Calculated properties

## ZrTiInC (P-6m2)
PBEsol results
cell length a: 3.224 Å
lattice constant c: 14.51 Å

## Cu (111), 12.6 Å thin film
revPBE results
remark: doubtful: it includes the strain energy of another functional's geometry
E_surf: 1.14 J/m^2
experimental value: Cu (Fm-3m): mean surface energy 1.78 J/m²

## LiAlO2 (P4_12_12, #92), nitrogen substituting for oxygen, with 12.5% nitrogen
PBE results
cell length a: 5.265 Å
lattice constant c: 6.334 Å
mean dopant–neighbour distance over the 4 closest atoms: 1.993 Å
atomic volume change ΔΩ/Ω0: 2.317 %

## WSSe (P3m1, #156), arsenic substituting for sulfur (site 1 of 4), site fraction 1/16
PBE+D3(BJ) results
cell length a: 3.224 Å
lattice constant c: 24.77 Å
mean dopant–neighbour distance over the 3 closest atoms: 2.542 Å
atomic volume change ΔΩ/Ω0: -0.039 %

## HfZrO4 (010) (Pmmn, #59), 3.6 Å thin film
PBE results
ionization potential (IP): 6.21 eV

## InGa3Al2N6 (Pm, #6), neutral vacant nitrogen site (site 4 of 6), supercell of 24 atoms
r²SCAN results
remark: doubtful: the moment doesn't fit the electron count, so bands are partly filled on this k-mesh
total magnetization of the cell: 0.531 μ_B
largest on-site spin moment: 0.097 μ_B

## Ag4Al3GaSe4Te4 (C2, #5)
PET-OMat-S+D3(BJ) (machine-learned potential) results
volume: 27.1 Å³/atom

## Ge3Si (Cm, #8), neutral vacant silicon site (site 1 of 3), supercell of 36 atoms
HSEsol results
largest on-site spin moment: 0.000 μ_B

## YScAl2N4 (Pmm2, #25)
PBE results
remark: doubtful: it includes the strain energy of another functional's geometry
ΔEf: -1.30 eV atom⁻¹

## NbCo2Ni (P4/mmm, #123)
PBEsol results
ΔEf: -0.22 eV atom⁻¹

## In2PSb (11-20) (P3m1, #156), 17.8 Å thin film
PBEsol results
remark: doubtful: it includes the strain energy of another functional's geometry
E_surf: 0.36 J/m^2

## CuZnS4 (P2_1/c, #14)
PET-OMat-S (machine-learned potential) results
ΔEf: -0.23 eV atom⁻¹

## Sn7Ge (P-43m, #215)
LDA results
volume: 31.5 Å³/atom

## Nb2Se3 (P21/m), (010) surface, 3.4 Å film
r2SCAN+D3(BJ)-ATM results
E_surf: 0.81 J/m^2

## Na2NBr (P-6m2)
r²SCAN results
average DOS within approximately ±0.4 eV of the Fermi level: 0.326 states/eV per atom

## scheelite ZrGeO4
HSE06@PBE results
calculated band gap: 5.98 eV

## NiCu (001) (P4/nmm, #129), 7.0 Å thin film
PBEsol results
average nearest-neighbour interatomic distance: 2.451 Å
slab thickness d between the centres of the outermost atoms: 5.156 Å
smallest interatomic separation: 2.435 Å

## VWCo2Si2 (Pmc21)
PBEsol results
ΔEf: -0.57 eV atom⁻¹

## AlNbO4 (010) (Pbcn, #60), 11.3 Å thin film
HSE06 results
calculated band gap: 4.26 eV

## Al4PAs2Sb (Cm, #8)
GFN1-xTB (tight binding) results
volume: 22.3 Å³/atom

## GaAl3As3Sb (Cm, #8)
PET-OMAD-S (machine-learned potential) results
ΔEf: -0.32 eV atom⁻¹

## ScPdZnAl (110) (F-43m, #216), 4.5 Å thin film
LDA results
remark: doubtful: it includes the strain energy of another functional's geometry
E_surf: 1.68 J/m^2

## Y3SeS2 (Immm, #71)
LDA+SOC results
average DOS within approximately ±0.4 eV of the Fermi level: 0.441 states/eV per atom

## Co3B (Pnma)
PBEsol results
volume: 9.0 Å³/atom
experimental value: volume 9.54 Å³/atom (diffraction)

## Cr4FeRu3N2 (I4/mmm, #139)
PBE results
remark: doubtful: it includes the strain energy of another functional's geometry
ΔEf: -0.09 eV atom⁻¹

## MgCuO3 (R-3, #148)
SCAN results
largest on-site spin moment: 0.550 μ_B

## zincblende AlN
PBEsol results
cell length a: 4.378 Å
ρ_calc: 3.245 g/cm³
average nearest-neighbour interatomic distance: 1.896 Å
mean nearest-neighbour (NN) distance of nitrogen for a coordination number of 4: 1.896 Å
experimental value: a = 4.38 Å (zincblende, 298 K); AlN (P63mc): density 3.255 g/cm³ (ceramic, 98-99.8% purity)

## HfO2 (Pca2_1, #29)
PW91 results
calculated direct gap Eg,dir: 4.531 eV
experimental value: HfO2 (phase not stated): smallest direct gap 5.9 eV

## TaCo2Al (110) (P4/mmm, #123), 5.9 Å thin film
PBEsol results
WF: 4.53 eV

## Ba3SrH6N2Se12 (P-6)
PET-MAD-S 1.6+D3(BJ) (machine-learned potential) results
ΔEf: -0.60 eV atom⁻¹

## HfSn2Se6 (C2/m, #12)
PBE+D3(BJ) results
avg. interlayer spacing: 6.057 Å

## AuIn (110) (P4/mmm, #123), 15.6 Å thin film
revPBE+D3(BJ) results
WF: 4.07 eV